We ran HSE on ScFeC2 (Amm2, #38) (under biaxial strain of +1.6% in the (001) plane, other dimensions fixed) and found that its computed band gap is 0.00 eV. When SnAl2C (R-3m, #166) is calculated with GGA-PBEsol, the formation energy is 0.03 eV per atom. We ran LDA on C2H8N2 (P21/c, #14) (at 2 GPa) (remark: doubtful) and found that its hole mass (harmonic mean over directions) is 1.070 m_e. When AgCu (P4/mmm, #123) (under uniaxial strain of -1% in the [100] direction) is calculated with BEEF-vdW (remark: doubtful), the mean Fermi velocity is 11.66 10⁵ m/s. We ran r²SCAN on RbIn2GaI4 (P2/m, #10) and found that its shear modulus (Hill average) is 6.02 GPa, its Young's modulus (Hill average) is 15.91 GPa, its Poisson's ratio (Hill average) is 0.322, its longitudinal speed of sound in a polycrystal is 2.307 km/s and its transverse speed of sound in a polycrystal is 1.183 km/s. We ran r2SCAN+rVV10 on Hg3Cd2S5 (R3m) (on the lattice of Pb3Cd2S5) (remark: doubtful: the gap is so narrow that the bands may be crossed or inverted) and found that its computed smallest direct gap is 0.142 eV. We ran TASK on a sheet of InSiTe3 (+3% biaxial strain in its plane) and found that its hole mass (harmonic mean over directions) is 0.438 m_e. We ran HSE06+D3 on HfPtS4 (P-3m1, #164) and found that its volume is 20.6 Å³ per atom. When GeClF3 (Cmc21, #36) (at 3 GPa) is calculated with rVV10, the electron effective mass is 0.55 electron masses. We ran GGA-PBEsol on Ta3C4 (Immm, #71) (remark: doubtful: the cell's symmetry or starting geometry may have kept it from a lower structure) and found that its volume is 10.2 Å³ per atom. When Au3CoSn3 (R-3, #148) is calculated with rev-vdW-DF2, the density of states within about 0.4 eV of the Fermi level is 0.557 states/eV per atom, the spin polarisation near the Fermi level is -29.31 % and the largest spin moment on one atom is 1.269 μB. We ran MS-PBEl on Pr2Zr2O5S2 (I4/mmm) and found that its magnetic moment is 0.36 μB per atom. When PtSn4 (Ccce) is calculated with HSE, the computed band gap is 0.00 eV. Experiment gives PtSn4 (Ccce) a band gap of 0 eV (orthorhombic PtSn4 type, metallic, no gap). We ran rVV10 on C30H32N2O2 (P-1, #2) (at 2 GPa) and found that its volume is 7.7 Å³ per atom. As measured, C30H32N2O2 (P-1) at ambient pressure has a volume of 9.14 Å³/atom (293 K, diffraction). We ran r²SCAN on ZnMoN2 (P63/mmc) and found that its lattice constant a is 2.905 Å, its lattice constant c is 10.69 Å, its density is 8.046 g/cm³ and its mean distance to the nearest neighbour is 2.130 Å. We ran r²SCAN on Hf4C2AsSe (P-6m2, #187) (biaxial ε_∥ = -1.5%, (0001) plane) and found that its strain normal to the (0001) plane is 1.027 %. When ZnAl4As4S (R3m, #160) (biaxial ε_∥ = -2.4%, (0001) plane) is calculated with HSE, the lattice constant a is 3.898 Å, the lattice constant c is 49.29 Å, the density is 3.879 g/cm³, the mean distance to the nearest neighbour is 2.385 Å, the shortest distance from Zn to its first shell of neighbours is 2.411 Å and the longest distance from Zn to its first shell of neighbours is 2.418 Å. When red lead (Pb3O4) (under uniaxial strain of -2.4% in the [110] direction) is calculated with GGA-PBEsol, the computed smallest direct gap is 1.194 eV. When Cr3Hf2Ta3C8 (P2/m, #10) is calculated with BEEF-vdW, the magnetic moment is 0.32 μB per atom. When ordered In0.125Ga0.875Te0.25Se0.75 (P3m1, #156) (at 4 GPa) is calculated with rev-vdW-DF2, the volume is 24.3 Å³ per atom. We ran GGA-PBEsol on Mn4FeIr3 (I4/mmm, #139) and found that its density of states within about 0.2 eV of the Fermi level is 0.783 states/eV per atom, its spin polarisation near the Fermi level is 76.31 %, its largest spin moment on one atom is 2.961 μB and its orbital moment of the most magnetic element is 0.087 μB. We ran r²SCAN on CsCl-type AgLa and found that its formation energy is -0.28 eV per atom. We ran GGA-PBEsol on Ta3W2Mo3 (Pmmm) and found that its formation energy is -0.13 eV per atom. When WPt3S8 (C2/m, #12) is calculated with SevenNet-0 (machine-learned potential) (remark: doubtful: it includes the strain energy of another functional's geometry), the formation energy is -0.38 eV per atom. We ran HSE06+D3 on ordered NbReS3.5Te0.5 (Pm, #6) and found that its volume is 19.0 Å³ per atom. When ordered AuAl0.5In0.5O2 (R-3m, #166) is calculated with HSE, the computed smallest direct gap is 3.009 eV. We ran HSE on bcc vanadium (uniaxial strain ∥ [111]: +2.25%, transverse dimensions constant) and found that its computed band gap is 0.00 eV. Experiment gives unstrained V (Im-3m) a band gap of 0 eV (a metal, no gap). We ran r²SCAN on Mn3Co4Pt (P-4m2) (remark: doubtful) and found that its magnetic moment is 0.71 μB per atom. When a freestanding sheet of HfSn3Se8 is calculated with GGA-PBEsol, the mean distance to the nearest neighbour is 2.689 Å, the height between the outermost atoms is 3.214 Å, the lattice constant a is 3.760 Å, the lattice constant b is 13.22 Å and the mean distance from the Hf site to its 6 nearest neighbours is 2.675 Å. We ran N12 on MgNbRuAl (F-43m, #216) (remark: without LO-TO splitting) and found that its highest zone-center phonon is 369 cm⁻¹. We ran AM05 on Mg2ZrSnN4 (P2/m, #10) (remark: doubtful: it includes the strain energy of another functional's geometry) and found that its formation energy is -0.97 eV per atom. When PbSnSe2 (Amm2, #38) (under uniaxial strain of +2% in the [010] direction) is calculated with LDA, the volume is 26.4 Å³ per atom.